DFT results

When a neutral vacancy on the S sublattice (4-fold site) in Cr2MnS4 (P-1, No. 2) (28 atoms/cell) is calculated with r2SCAN, the net spin moment of the cell is 0.000 μB and the largest spin moment on one atom is 4.113 μB.

We ran LAK on a neutral vacancy on the Pt sublattice (site 1 of 3) in Al3La2Pt4Sn (P-4m2, No. 115) (30 atoms/cell) and found that its density of states within about 0.4 eV of the Fermi level is 0.491 states/eV per atom.

We ran SevenNet-l3i5 (machine-learned potential) on Pb3S4Zn (Pm-3m, No. 221) and found that its shear modulus (Hill average) is 28.13 GPa, its Young's modulus (Hill average) is 72.17 GPa, its highest zone-centre vibration of the computed cell is 153.1 cm⁻¹, its Poisson's ratio (Hill average) is 0.283, its longitudinal speed of sound in a polycrystal is 3.701 km/s and its transverse speed of sound in a polycrystal is 2.036 km/s.

When a Mo2V(001) slab (C2/m, No. 12) (thickness t = 17.4 Å) is calculated with MGGAC, the calculated band gap is 0.00 eV.

When a C2Nb2Zr(100) slab (Immm, No. 71) (thickness t = 9.7 Å) is calculated with r²SCAN+SOC, the surface energy is 3.22 J/m2.

When Sr4Se3Te (Pmmm) is calculated with PBEsol, the shear modulus (Hill average) is 26.99 GPa, the Young's modulus (Hill average) is 66.82 GPa, the Poisson's ratio (Hill average) is 0.238, the longitudinal speed of sound in a polycrystal is 4.070 km/s, the transverse speed of sound in a polycrystal is 2.387 km/s and the elastic Debye temperature is 249.9 K.

When a neutral Nb-on-Hf antisite (site 2 of 3) in Hf3Ta2NbN6 (P3m1) (48-atom cell) is calculated with HISS, the density of states within about 0.4 eV of the Fermi level is 0.219 states/eV per atom.

In the lab, Ni2Mo3O8 (P63mc) shows a = 5.747, c = 9.863 Å (15 K, neutron powder diffraction). When Ni2Mo3O8 (P63mc) is calculated with r2SCAN, the lattice constant a is 5.725 Å and the lattice constant c is 9.915 Å.